Computed values

At the HSE06 hybrid DFT level, PbSn2Mg2Te5 in I4mm (+1% uniaxial strain along [110]) shows a volume per atom of 30.7 Å³/atom. According to r2SCAN meta-GGA, ordered Sb2S0.5Se2.5 in C2/m has a volume per atom of 29.1 Å³/atom. At the MACE-MPA-0 (machine-learned potential) level, BaRhAsO6 in P-31c shows a volume per atom of 15.1 Å³/atom. At the CHGNet 0.3.0 (machine-learned potential) level, CoN2 in Pnnm shows a volume per atom of 7.8 Å³/atom. According to r2SCAN meta-GGA, ordered V3Te0.5Se0.5 in R-3 has a volume per atom of 13.8 Å³/atom. According to HSE06+D3, phosphorus trifluoride in P63mc (at 4 GPa) has a volume per atom of 13.7 Å³/atom. At the SevenNet-l3i5 (machine-learned potential) level, Rb2PbSe2O8 in R-3m shows a volume per atom of 17.4 Å³/atom. At the r2SCAN meta-GGA level, Ba4BiO6 in R-3c (-2.4% biaxial strain in the (10-10) plane) shows a volume per atom of 18.6 Å³/atom. According to DFT (PBEsol), K2UO4 in I4/mmm (+3% biaxial strain in the (100) plane) has a volume per atom of 18.5 Å³/atom. As measured, unstrained K2UO4 (I4/mmm) has a volume of 17.62 Å³/atom (diffraction). At the r²SCAN+rVV10 level, Li2WS4 in I-42m shows a volume per atom of 24.1 Å³/atom. At the PET-MAD-S 1.6 (machine-learned potential) level, FrLiHgTe2 in I-4m2 shows a volume per atom of 35.2 Å³/atom. According to HSE06 hybrid DFT, Sc2Se2Te in Immm (-1% biaxial strain in the (001) plane) has a volume per atom of 26.6 Å³/atom. At the DFT (PBEsol) level, LaV2O6 in C2/m (+3% biaxial strain in the (010) plane) shows a volume per atom of 15.9 Å³/atom. At the PET-OMat-S (machine-learned potential) level, Cs2PtIClBr2 in Pm shows a volume per atom of 45.2 Å³/atom. At the SevenNet-l3i5 (machine-learned potential) level, ordered Ag2Sn0.5Si0.5STe2 in Cm (+2.4% uniaxial strain along [010]) (remark: doubtful: it relaxed to a cell whose proportions differ from the given one's by over 8%) shows a volume per atom of 29.1 Å³/atom. According to HSE06 hybrid DFT, La2STeH2 in P-3m1 (+2% uniaxial strain along [1-100]) has a volume per atom of 20.4 Å³/atom. According to PET-OMAD-S (machine-learned potential), MgAg2SnSe4 in I-42m (-1.5% biaxial strain in the (110) plane) has a volume per atom of 26.4 Å³/atom. According to r²SCAN+D3(BJ), ordered InAl0.5Ga0.5Se3 in R3m (-1.5% uniaxial strain along [11-20]) has a volume per atom of 25.2 Å³/atom. According to rev-vdW-DF2, AlB3N2As2 in Pmm2 has a volume per atom of 14.3 Å³/atom. At the DFT-LDA level, Ni2AuIn in F-43m shows a volume per atom of 14.1 Å³/atom. At the DFT (PBEsol) level, ThBi in R-3m (-2% uniaxial strain along [0001]) shows a volume per atom of 29.9 Å³/atom. According to HSE12, MgMn2NbO6 in P1 has a volume per atom of 10.9 Å³/atom. At the r2SCAN meta-GGA level, Ru2NiCu5 in C2/m (at 5 GPa) shows a volume per atom of 11.8 Å³/atom. According to DFT (PBEsol), Sr2LaFe3O9 in P-3m1 (-0.5% biaxial strain in the (0001) plane) has a volume per atom of 10.9 Å³/atom.